Computed values

HLE17 predicts that ordered Cd0.75Mg0.25S0.25Se0.75 (space group P3m1, No. 156) has a CBM effective mass of 0.19 m₀.
DFT-PBEsol predicts that HfNb2WO10 (space group P4, No. 75) (external pressure of 10 GPa) (remark: doubtful) has a CBM effective mass of 1.93 m₀.
DFT (LDA) gives C2H6Mg (space group P21/c, No. 14) a CBM effective mass of 0.51 m₀.
DFT-HSE06 gives Mn2GeSe4 (space group I-42m, No. 121) (uniaxial strain ∥ [001]: -2.4%) a CBM effective mass of 0.62 m₀.
DFT-r2SCAN predicts that LaAuO2 (space group P2/c, No. 13) has a CBM effective mass of 0.46 m₀.
r²SCAN+rVV10 predicts that C32H34N2O2S2 (space group P-1, No. 2) (remark: doubtful) has a CBM effective mass of 2.66 m₀.
DFT-PBEsol gives K3Na2AuO2Te (space group P-4m2) (-1% biaxial strain in the (001) plane) a CBM effective mass of 1.11 m₀.
r²SCAN+D3(BJ) predicts that C6H16Al2Cl4N2 (space group P-1) (at 1 GPa) has a CBM effective mass of 0.89 m₀.
DFT-r2SCAN gives Ga4P3Bi (space group I-42m, No. 121) a CBM effective mass of 0.08 m₀.
DFT-PBEsol predicts that tetragonal silver thiogallate has a CBM effective mass of 0.13 m₀.
DFT (LDA) gives GeH3BCl5AsSi (space group P21/m, No. 11) (external pressure of 1 GPa) a CBM effective mass of 1.43 m₀.
As measured, InP (P63mc) has an electron mass of 0.078 m_e (nanostructure, along c, magneto-photoluminescence up to 29 T). r²SCAN+D3(BJ) predicts that wurtzite indium phosphide (space group P63mc, No. 186) (shear strain of +2.25% between the [0001] and [1-100] directions) has a CBM effective mass of 0.08 m₀.
HSEsol+SOC gives lead(II,IV) oxide (Pb3O4) (space group Pbam, No. 55) (uniaxial strain ∥ [100]: +1%) a CBM effective mass of 0.45 m₀.
DFT-PBEsol predicts that YTaO4 (space group P-4m2) (remark: doubtful) has a CBM effective mass of 0.65 m₀.
DFT (LDA) gives C2H4N4 (space group P21/c) (at 0.5 GPa) a CBM effective mass of 1.18 m₀.
HSE06+D3 predicts that C18H16O4S2 (space group P21/c) (at 4 GPa) (remark: doubtful) has a CBM effective mass of 6.26 m₀.
DFT-PBEsol gives ordered Cu2Zn0.5Cd0.5SiS2Se2 (space group P1, No. 1) a CBM effective mass of 0.13 m₀.
MS1 gives Pb3Te2Br2 (space group C2/m) a CBM effective mass of 0.23 m₀.
DFT-PBEsol predicts that Cs2Na2HfSe4 (space group C222, No. 21) has a CBM effective mass of 0.43 m₀.
r²SCAN+D4 gives C9H3I2NO2S (space group C2/c) (remark: doubtful) a CBM effective mass of 5.16 m₀.
MS1 gives HfPt2Se3Te3 (space group Cm) (remark: doubtful: the gap is so narrow that the bands may be inverted) a CBM effective mass of 0.35 m₀.
DFT-PBEsol predicts that CsBe4As3 (space group P4/mmm, No. 123) (uniaxial strain ∥ [001]: -1.5%) has a CBM effective mass of 0.34 m₀.
TASK predicts that BaYLiS3 (space group P21/m, No. 11) has a CBM effective mass of 0.49 m₀.
DFT-PBEsol predicts that Pb2Hf7O16 (space group R-3, No. 148) (shear strain of +1.8% between the [1-100] and [0001] directions) (remark: doubtful) has a CBM effective mass of 0.77 m₀.